First-principles data

- AlGeTe (R-3m): r²SCAN+rVV10 bulk modulus 32 GPa
- Sc9Ga3O2 (P-3m1): DFT-r2SCAN bulk modulus 94 GPa
- CoNi6Al (P4/mmm): DFT-r2SCAN bulk modulus 209 GPa
- ZrGeO4 (I41/a): DFT-r2SCAN bulk modulus 226 GPa; vs experiment: bulk modulus 238 GPa (high-pressure angle-dispersive powder X-ray diffraction)
- Ti2B3 (Cmcm): DFT-r2SCAN bulk modulus 240 GPa
- NbNi15Sb4 (P4/mmm): DFT-r2SCAN bulk modulus 190 GPa
- Fe3Pd4Cu (P4/mmm): DFT-r2SCAN bulk modulus 179 GPa
- Zn2Sn2AsP3 (C2): DFT-r2SCAN bulk modulus 71 GPa
- SrGeSe2 (Pmc21): r²SCAN+rVV10 bulk modulus 43 GPa
- Sr(OH)F (P21/m): DFT-r2SCAN bulk modulus 55 GPa
- MgPd4Au4 (I4/mmm): DFT-r2SCAN bulk modulus 155 GPa
- YCo3Ni2 (P6/mmm): DFT-r2SCAN bulk modulus 137 GPa